Formula, Space group, Case, Method, Remark, Result, experimental value
Ba4Cu, Pm-3m, -, SG4, -, cell volume per atom 51.8 Å³/atom, -
tetragonal CHN, I4mm, at 1.5 GPa, HSE06+D3, -, ΔV/V0 -14.80 %, -
CrAu4, C2/m, +4.5% biaxial strain in the (001) plane, PBEsol+SOC, -, average DOS within approximately ±0.4 eV of the Fermi level 0.516 states/eV per atom; largest local magnetic moment (spin contribution) 3.476 μ_B; largest magnitude of the atomic orbital moment μL 0.025 μ_B, "unstrained CrAu4 (Au4X structure, I4/m): ordered moment 3.2 μB (for Cr, literature magnetic measurement)"
Pb2ZnS3, Immm, fixed Pb2CdS3 cell, rVV10+SOC, doubtful: the gap is so narrow that the bands may be crossed or inverted, calculated Eg (direct) 0.773 eV, -
LaPdMnGe2, I-4m2, +1% (110) biaxial strain, DFT-r2SCAN, -, net magnetic moment μ 0.84 μB per atom, -
Mg2Cd3Se3S2, Cm, -, DFT-PBEsol, -, ΔEf -0.87 eV per atom, -
KLaO2, P63/mmc, -, SevenNet-0 (machine-learned potential), -, Voigt–Reuss–Hill shear modulus 28.22 GPa; aggregate Young's modulus Y (VRH) 74.11 GPa; elastic stiffness constant C11 144.4 GPa; elastic stiffness constant C12 62.43 GPa; elastic stiffness constant C13 28.46 GPa; elastic stiffness constant C33 92.95 GPa, -
MgHgS2, P-4m2, -, WC, -, mh* (harmonic average over directions) 0.348 m_0, -
Hf2WRu, P4/mmm, -, SevenNet-l3i5 (machine-learned potential), -, Voigt–Reuss–Hill shear modulus 34.55 GPa; aggregate Young's modulus Y (VRH) 97.00 GPa; elastic stiffness constant C11 232.7 GPa; elastic stiffness constant C12 149.4 GPa; elastic stiffness constant C13 135.8 GPa; elastic stiffness constant C33 209.3 GPa, -
Ge2Sn4SiC, Amm2, uniaxial [100] strain of -0.8%, DFT-PBEsol, -, lowest Γ-point phonon frequency excluding acoustic modes (imaginary reported as negative) 38.32 1/cm, -
NbSb, P213, -, DFT-HSE06, -, average DOS within approximately ±0.2 eV of the Fermi level 0.535 states/eV per atom, -
Au2Ag, I4/mmm, -, DFT-HSE06, -, calculated electronic band gap 0.00 eV, -
BaPbTe2, R-3m, -, PET-OMat-S (machine-learned potential), -, Voigt–Reuss–Hill shear modulus 17.21 GPa; aggregate Young's modulus Y (VRH) 43.84 GPa; elastic stiffness constant C11 53.04 GPa; elastic stiffness constant C12 16.97 GPa; elastic stiffness constant C13 26.05 GPa; elastic stiffness constant C33 46.61 GPa, -
Rh3Sn, I4/mmm, -, DFT-HSE06, -, average DOS within approximately ±0.2 eV of the Fermi level 0.780 states/eV per atom; mean Fermi velocity ⟨vF⟩ 3.371 10⁵ m/s, -
SrAl4S7, C2/c, -, DFT-HSE06, -, cell volume per atom 24.4 Å³/atom, -
AgCuCdSiSe4, I-4, -, DFT-r2SCAN, without LO-TO splitting, highest optical phonon frequency at Γ 400 1/cm, -
rhombohedral lanthanum aluminium oxide, -, uniaxial [11-20] strain of +1%, DFT-r2SCAN, -, cell parameter a 5.359 Å; cell parameter along the c axis 13.10 Å; mass density 6.497 g/cm³; average nearest-neighbor distance ⟨dNN⟩ 2.022 Å; minimum distance from O to its nearest neighbors 1.897 Å; maximum first-shell O–neighbour separation r_max 1.910 Å, "unstrained LaAlO3 (pseudocubic, R-3c): a = 3.792 Å (298 K, pseudocubic cell); unstrained LaAlO3 (rhombohedral perovskite, R-3c): density 6.51 g/cm³"
Zn3PI3, Pm, -, DFT-PBEsol, -, electron effective mass 0.17 m_0, -
MgCdGe2Bi3As, P1, -, DFT-PBEsol, -, average DOS within approximately ±0.4 eV of the Fermi level 0.139 states/eV per atom; mixing energy relative to MgCdGe2As4 and MgCdGe2Bi4 in the I-4 structure 7.234 meV per atom, -
LuInB2O6, R-3, on the lattice of LuGaB2O6, DFT-r2SCAN, -, calculated Eg (direct) 5.754 eV, -
Ca3SnTe4, Pm-3m, -, DFT (LDA), -, cell volume per atom 30.4 Å³/atom, -
In5P2As3, I-4m2, -, DFT-r2SCAN, -, cell volume per atom 27.4 Å³/atom, -
YTiRuAg, P4mm, -, vdW-DF2, -, cell volume per atom 20.2 Å³/atom, -
Sr2Ca2P2S, I4/mmm, -, LDA (VWN), -, mh* (harmonic average over directions) 0.382 m_0, -
Ti4Pt4SiGe3, P-43m, -, DFT-PBEsol, -, ΔEf -0.92 eV per atom, -
SnPb5S2Se4, C2/m, -, optB86b-vdW, doubtful: it includes the strain energy of another functional's geometry, ΔEf -0.58 eV per atom, -
Mg3Zn4Te7, R3m, -, DFT-HSE06, -, calculated electronic band gap 2.29 eV, -
Hf2Pd3Ag, P4mm, -, SevenNet-0 (machine-learned potential), -, cell volume per atom 17.6 Å³/atom, -
NbPt3, P63/mmc, fixed NbIr3 cell, DFT-PBEsol, -, average DOS within approximately ±0.2 eV of the Fermi level 0.656 states/eV per atom, -
Hf3S3Se2Te, P3m1, -, DFT-HSE06, -, average DOS within approximately ±0.2 eV of the Fermi level 0.143 states/eV per atom, -
lithium gallium diselenide (LiGaSe2), I-42d, -, SevenNet-l3i5+D3(BJ) (machine-learned potential), -, B0 39 GPa, -
MgLi2SnSe3Te, Cm, -, DFT-r2SCAN, -, cell volume per atom 27.2 Å³/atom, -